DFT results

behierite (tantalum borate) | DFT-r2SCAN | ε$_{∞}$ (r2SCAN) 4.78
PbCs$_{2}$Se$_{2}$ (P2$_{1}$/c, no. 14) | DFT-r2SCAN | ε$_{∞}$ (r2SCAN) 4.61
cuprite (copper(I) oxide) | DFT-r2SCAN | ε$_{∞}$ (r2SCAN) 8.31 [measured: electronic permittivity = 6.46]
Pd$_{3}$Tl$_{2}$Se$_{4}$ (Fmmm, no. 69) | DFT-r2SCAN | ε$_{∞}$ (r2SCAN) 14.67